{"formula": "La6AgGa", "sg": "I4/mmm", "xc": "PET-OMat-S (machine-learned potential)", "remark": "without LO-TO splitting", "highest zone-center phonon [cm-1]": 122}
{"formula": "MgPd9Cu2", "sg": "P4/mmm", "case": "substitutional Ag impurity at the Cu site (Ag_Cu), substitution level 1/8", "xc": "DFT-PBEsol", "substitution energy [eV]": 0.22}
{"formula": "K2PtIBr3", "sg": "Amm2", "xc": "MACE-MPA-0+D3(BJ) (machine-learned potential)", "transverse speed of sound in a polycrystal [km/s]": 1.302, "elastic Debye temperature [K]": 131.3}
{"formula": "FeMn2Co3Pt4", "sg": "Amm2", "xc": "DFT-PBEsol", "magnetic moment [μB/atom]": 1.57}
{"formula": "Mg2NbAs3", "sg": "Cmc21", "xc": "DFT (r2SCAN)", "volume [Å³/atom]": 23.7}
{"formula": "ZrTiNbN3", "sg": "C2/c", "case": "(010) face, 14.0 Å thick film", "xc": "HSE12s", "density of states within about 0.2 eV of the Fermi level [states/eV per atom]": 0.328}
{"formula": "Hf2Zr4S3", "sg": "P-1", "xc": "DFT-PBEsol", "bulk modulus [GPa]": 134}
{"formula": "TiVMo2O6", "sg": "R3", "case": "substitutional Nb impurity at the Ti site (Nb_Ti), substitution level 1/4", "xc": "DFT (r2SCAN)", "remark": "doubtful: the cells may differ in a second way, such as a distortion that only some of them made, so their differences needn't come from the stated change", "lattice constant a [Å]": 4.969, "lattice constant c [Å]": 15.05, "mean distance from the doped site to its 6 nearest neighbours [Å]": 2.117, "change in volume per atom [%]": -0.064}
{"formula": "V2NAs", "sg": "P63/mmc", "case": "(11-20) face, 4.6 Å thick film", "xc": "PBEsol+DMFT", "largest lasting moment of a d shell in the paramagnet [μB]": 0.510, "largest instantaneous moment of a d shell [μB]": 1.872, "mass enhancement of the quasiparticles": 1.429}
{"formula": "SrSbAsO6", "sg": "P312", "xc": "MACE-MPA-0 (machine-learned potential)", "shear modulus (Hill average) [GPa]": 50.95, "Young's modulus (Hill average) [GPa]": 131.0, "elastic constant C11 [GPa]": 241.6, "elastic constant C12 [GPa]": 107.9, "elastic constant C13 [GPa]": 45.26, "elastic constant C33 [GPa]": 119.2}
{"formula": "Pd3Al", "sg": "I4/mcm", "case": "substitutional Pb impurity at the Al site (Pb_Al), substitution level 1/8", "xc": "optB88-vdW", "density of states within about 0.4 eV of the Fermi level [states/eV per atom]": 0.556}
{"formula": "Hf2Nb2WC5", "sg": "R3m", "case": "B substituting for C (next to 3 Hf and 3 W), 1 in 20", "xc": "DFT-PBEsol", "substitution energy [eV]": 0.12}
{"formula": "Zr2N2Te", "sg": "P63/mmc", "case": "(11-20) face, 5.5 Å thick film", "xc": "DFT (r2SCAN)", "surface energy [J/m2]": 1.05}
{"formula": "ScHfZn2", "sg": "Fm-3m", "case": "(110) face, 6.9 Å thick film", "xc": "DFT (r2SCAN)", "calculated band gap [eV]": 0.00}
{"formula": "Na2ScO6I", "sg": "R-3", "case": "(11-20) surface, 8.2 Å film", "xc": "DFT (LDA)", "ionization potential [eV]": 6.56}
{"formula": "RhCu8", "sg": "I4/mmm", "xc": "DFT (r2SCAN)", "density of states within about 0.2 eV of the Fermi level [states/eV per atom]": 0.411}
{"formula": "V2AlN", "sg": "R-3m", "case": "neutral N interstitial (N_i), vs. pure elements, 28 atoms/cell", "xc": "DFT-PBEsol", "formation energy [eV]": -1.29}
{"formula": "SrYAuSe3", "case": "(010) film, about 8 Å thick (on the ordered crystal's own axes)", "xc": "GAM", "calculated smallest direct gap [eV]": 1.929}
{"formula": "Ba2SrSb2", "sg": "P-3m1", "case": "substitutional Sn impurity at the Sb site (Sn_Sb), substitution level 1/12", "xc": "DFT (r2SCAN)", "substitution energy [eV]": 1.82}
{"formula": "BiAl2BO6", "sg": "C2", "xc": "SevenNet-0 (machine-learned potential)", "elastic Debye temperature [K]": 393.8}
{"formula": "SnGe4Si", "sg": "I-4m2", "case": "(100) face, d_slab = 4.1 Å, hydrogen termination", "xc": "hybrid DFT (HSE06)", "distance between the film's outermost nuclei other than H [Å]": 2.189, "shortest distance between two atoms other than H [Å]": 2.383}
{"formula": "TaNb2W8", "sg": "C2/m", "case": "(001) face, 20.6 Å thick film", "xc": "N12", "remark": "doubtful: it includes the strain energy of another functional's geometry", "surface energy [J/m2]": 3.77}
{"formula": "SrMgLaIn", "sg": "F-43m", "xc": "DFT (r2SCAN)", "lattice constant a [Å]": 8.051, "density [g/cm³]": 4.655, "mean distance to the nearest neighbour [Å]": 3.486, "shortest distance between two atoms [Å]": 3.486}
{"formula": "LaAgSb2", "sg": "P4/nmm", "case": "(100) surface, 8.8 Å film", "expt.": "bulk LaAgSb2 (P4/nmm): band gap 0 eV (a metal, no gap)", "xc": "DFT-PBEsol", "calculated band gap [eV]": 0.00}
{"formula": "ordered Sn0.25Ge0.75O2", "sg": "P2/m", "case": "substitutional N impurity at the O site (N_O) (site 3 of 4), substitution level 1/32", "xc": "r2SCAN+D3(BJ)-ATM", "net spin moment of the cell [μB]": 1, "largest spin moment on one atom [μB]": 0.735}
{"formula": "GaP", "sg": "R-3m", "case": "neutral H interstitial, 28-atom cell, P-rich", "xc": "DFT (r2SCAN)", "formation energy [eV]": 1.86}
{"formula": "ordered Ga0.375Al0.625As", "sg": "Pmm2", "xc": "hybrid DFT (HSE06)", "calculated widest gap near the Fermi level [eV]": 2.092, "calculated gap between filled and empty levels [eV]": 2.092}
{"formula": "Ti3Ga2N", "sg": "P4132", "case": "substitutional C impurity at the N site (C_N), substitution level 1/4", "xc": "DFT (LDA)", "density of states within about 0.4 eV of the Fermi level [states/eV per atom]": 0.757}
{"formula": "VNi3Se4", "sg": "P-43m", "case": "neutral Ni-on-V antisite, 32-atom cell", "xc": "DFT-PBEsol", "density of states within about 0.4 eV of the Fermi level [states/eV per atom]": 0.839}
{"formula": "Li2CaBr4", "sg": "C2/m", "case": "(110) face, 8.1 Å thick film", "xc": "hybrid DFT (HSE06)", "electron affinity [eV]": 2.19}
{"formula": "SrO3", "sg": "Aea2", "case": "(100) face, 14.7 Å thick film", "xc": "DFT-PBEsol", "surface energy [J/m2]": 0.50}
{"formula": "Ta2Nb2Pt5", "sg": "Immm", "xc": "rSCAN", "density of states within about 0.4 eV of the Fermi level [states/eV per atom]": 0.874}